cadmium telluromolybdate (CdMoTeO6) (P-421m) by r²SCANh => cell length a 5.270 Å, c-axis length 9.133 Å [experiment: a = 5.286 Å (tetragonal)]
lithium hydride (LiH) (Fm-3m) by MS2 => zone-centre transverse optical phonon frequency 631 cm^-1 [experiment: zone-centre TO phonon 584 cm⁻¹ (table mostly at 300 K)]
orthophosphoric acid (H3PO4) (P21/c) by HSE06 hybrid DFT => formation enthalpy -1.60 eV/atom [experiment: formation enthalpy -1279 kJ/mol (single crystal, 298.15 K, relative to white phosphorus)]
titanium dodecaberyllide (TiBe12) (I4/mmm) by revTPSS => elastic stiffness coefficient c33 309 GPa, elastic stiffness coefficient c44 132 GPa, elastic stiffness coefficient c66 119 GPa
kalininite (zinc thiochromite) by PBE+D3 (remark: D3 may have made this false) => formation enthalpy -0.87 eV/atom
Cr5B3 (I4/mcm) by MACE-MPA-0 (a learned potential that was trained on PBE), at its own relaxed structure and not DFT's => V/N 9.2 A^3/atom [experiment: volume 9.91 Å³/atom (diffraction)]
BaV2O5(SeO3) (Pnma) by HSEsol => cell length a 13.951 Å, lattice parameter b 5.305 Å, c-axis length 8.927 Å [experiment: a = 13.929, b = 5.379, c = 8.985 Å (296 K, diffraction, on the paper's own axes)]
MnWO4 (P2/c) by HSE06 hybrid DFT => elastic stiffness coefficient c33 269 GPa, elastic stiffness coefficient c44 61.3 GPa, elastic stiffness coefficient c66 24.8 GPa
lithium metagermanate (Li2GeO3) (Cmc21) by vdW-DF3-opt2 => calculated E_g 3.65 eV [experiment: optical gap 6.0 eV]
Dy4GaSbS9 (Aea2) by rev-vdW-DF2 => cell length a 13.457 Å, lattice parameter b 13.751 Å, c-axis length 13.980 Å [experiment: a = 13.476, b = 13.81, c = 14.011 Å (293 K, diffraction, on the paper's own axes)]
BaHgS2 (Pmc21) by DFT (PBEsol) => formation enthalpy -1.22 eV/atom
RbSn2Br5 (I4/mcm), on the r2SCAN+rVV10 structure by an optimally tuned hybrid with spin-orbit coupling => calculated E_g 3.77 eV [experiment: optical gap 3.08 eV (powder, 295 K, diffuse reflectance)]
Bi4Si3O12 (I-43d) by DFT-LDA => G_iso 57.0 GPa, isotropic Young's modulus 137 GPa, isotropic Poisson's ratio 0.199, elastic stiffness coefficient c11 160 GPa, elastic stiffness coefficient c12 33.8 GPa, elastic stiffness coefficient c13 33.8 GPa
rocksalt cobaltous oxide (Fm-3m) by revPBE => Co spin moment 2.38 μB [experiment: ordered moment 3.8 μB (NaCl type, for Co, extrapolated to 0 K)]
bixbyite indium sesquioxide by r2SCAN meta-GGA => V/N 13.1 A^3/atom [experiment: volume 12.94 Å³/atom (diffraction)]
trirutile-type magnesium ditantalate by r2SCAN meta-GGA => V/N 11.4 A^3/atom [experiment: volume 11.38 Å³/atom (diffraction)]